DFT results

When a (10-10)-oriented Ge3C surface (P63mc) (15.6 Å thick) is calculated with DFT-LDA, the density of states within about 0.2 eV of the Fermi level is 0.188 states/eV per atom. We ran DFT-LDA on a neutral N interstitial in Sc3InAl2N6 (P4mm) (48-atom cell, from the pure elements) (remark: doubtful: it includes the strain energy of another functional's geometry) and found that its defect formation energy is 4.4 eV. When calcium manganese selenide (CaMn2Se4) (Fd-3m) is calculated with MACE-MPA-0 (machine-learned potential) (remark: not the ground state), the Poisson's ratio (Hill average) is 0.450. We ran revPBE on the (100) surface plane of zirconium nickel silicide (ZrNiSi2) (Pmn21) (7.7 Å thick) and found that its work function is 3.9 eV. We ran bond-order (force field) on a (11-20)-oriented wurtzite GaAs surface (10.2 Å thick) and found that its surface energy is 1.1 J/m2. Experimentally, GaAs (F-43m) has a surface energy of 0.87 J/m² ((110) face, fracture energy, fracture experiments). When Mn incorporated on the Mo sublattice (next to 4 Mo and 4 W) in WMo2 intermetallic (C2/m) (site fraction 1/24) is calculated with DFT (PBEsol), the substitution energy is 0.6 eV. We ran DFT (PBE) on a (11-20)-oriented ordered Mg0.5Zn0.5O surface (P3m1) (9.8 Å thick) and found that its electron affinity is 3.6 eV. When the (11-20) surface of RuNiAl6 (P-6m2) (6.3 Å film) is calculated with DFT (r2SCAN), the work function is 4.5 eV. We ran PET-OMAD-S (machine-learned potential) on ordered SbSn1.75Ge0.25 (P2) and found that its energy of formation is 0.0 eV/atom. When barium titanium telluride (BaTiTe3) (P63/mmc) is calculated with PW91 (remark: doubtful: it includes the strain energy of another functional's geometry), the energy of formation is -1.1 eV/atom. When N substituting for O in Sr2MgReO6 (Fm-3m) (1 in 24) is calculated with SevenNet-l3i5 (machine-learned potential), the substitution energy is 3.0 eV. We ran DFT (PBEsol) on Ga incorporated on the Pb sublattice in A15 Nb3Pb (Pm-3n) (site fraction 1/8) and found that its density of states within about 0.4 eV of the Fermi level is 1.143 states/eV per atom. We ran DFT (PBE) on orthorhombic Ni3Sb and found that its lattice constant a is 4.284 Å, its lattice constant b is 5.332 Å, its lattice constant c is 4.545 Å, its density is 9.528 g/cm³, its mean distance to the nearest neighbour is 2.591 Å and its shortest distance between two atoms is 2.585 Å. In the lab, Ni3Sb (Pmmn) shows a = 4.301, b = 5.35, c = 4.526 Å (diffraction, on the paper's own axes). When Al incorporated on the Si sublattice in LaLuSi2O7 (C2) (doped with 25% aluminum) is calculated with DFT (r2SCAN), the net spin moment of the cell is 0.992 μB and the largest spin moment on one atom is 0.188 μB. We ran r2SCAN+rVV10 on vanadium incorporated on the Cr sublattice in lithium chromium oxide (Li2CrO4) (Cmcm) (doped with 25% vanadium) and found that its calculated widest gap near the Fermi level is 2.448 eV and its calculated gap between filled and empty levels is 0.000 eV. We ran PET-MAD-S 1.6 (machine-learned potential) on a (100)-oriented ordered InTe0.5S0.5 surface (Pmn21) (6.4 Å thick) and found that its surface energy is 0.4 J/m2. When the (101) surface plane of MnFe intermetallic (P4/mmm) (5.9 Å thick) is calculated with PET-OMat-S (machine-learned potential), the surface energy is 2.5 J/m2. We ran SevenNet-0 (machine-learned potential) on Fe incorporated on the Mn sublattice in manganese selenide (MnSe) (R-3m) (site fraction 1/14) and found that its substitution energy is 1.3 eV. We ran DFT (r2SCAN) on a (010)-oriented ordered Sr0.5Ca0.5Zn2P2 surface (C2/m) (4.0 Å thick) and found that its surface energy is 0.7 J/m2. When Ti2AsPCl2 (Pm) is calculated with PBE+D3(BJ), the lattice constant a is 5.855 Å, the lattice constant b is 3.429 Å, the lattice constant c is 5.936 Å, the density is 3.797 g/cm³, the mean distance to the nearest neighbour is 2.448 Å and the β of the conventional cell is 90.08 °. When a (100)-oriented Cu3BrI2 surface (Imm2) (8.5 Å thick) is calculated with hybrid DFT (HSE06), the ionization energy is 5.8 eV. When a (001)-cut slab of iron boride (FeB) (about 7 Å thick, with phosphorus in place of the outermost boron) is calculated with DFT (PBE), the work function is 4.9 eV. We ran DFT (PBEsol) on a (010)-oriented ordered MgS0.6Se0.4 surface (Cm) (8.2 Å thick) and found that its surface energy is 0.6 J/m2. When La2CoNi7Zn2 intermetallic (P-6m2) is calculated with SCAN, the net moment is 0.2 μB/atom. When Al incorporated on the Ge sublattice (site 3 of 3) in ordered Si1.5Ge1.5N4 (Pm) (doped with 16.7% aluminum) is calculated with DFT (r2SCAN) (remark: doubtful: the moment doesn't fit the electron count, so bands are partly filled on this k-mesh), the net spin moment of the cell is 0.550 μB and the largest spin moment on one atom is 0.150 μB. When a (010)-oriented ordered Zr0.5Ti0.5Si2 surface (Pmmn) (3.6 Å thick) is calculated with DFT (PBEsol), the work function is 4.0 eV. We ran DFT-LDA on AuCuSnBi intermetallic (P3m1) (remark: doubtful: it includes the strain energy of another functional's geometry) and found that its energy of formation is 0.1 eV/atom. We ran MACE-MPA-0 (machine-learned potential) on the (010) surface of Au3In2Sb (C2/m) (7.9 Å film) and found that its surface energy is 0.2 J/m2. When a neutral Se vacancy defect (next to 4 Cd) in ordered Cd0.5Zn0.5S0.5Se0.5 (P3m1) (supercell of 32 atoms) is calculated with HSE06@PBE, the calculated widest gap near the Fermi level is 1.823 eV and the calculated gap between filled and empty levels is 1.823 eV. As measured, Cd0.5Zn0.5S0.5Se0.5 (wurtzite, P63mc) has a band gap of 2.43 eV (film, 300 K, optical transmission). When a neutral Mg vacancy (site 3 of 4) in Mg4CdSe5 (Cm) (30-atom cell) is calculated with DFT (PBE), the calculated widest gap near the Fermi level is 1.607 eV and the calculated gap between filled and empty levels is 0.000 eV. We ran DFT (PBE) on Pt3Se4Te2 (P3m1) (remark: doubtful: it includes the strain energy of another functional's geometry) and found that its energy of formation is -0.3 eV/atom. We ran DFT-LDA on ordered Hf0.5Ti0.5NBr (P21/m) (remark: doubtful: it includes the strain energy of another functional's geometry) and found that its energy of formation is -1.9 eV/atom.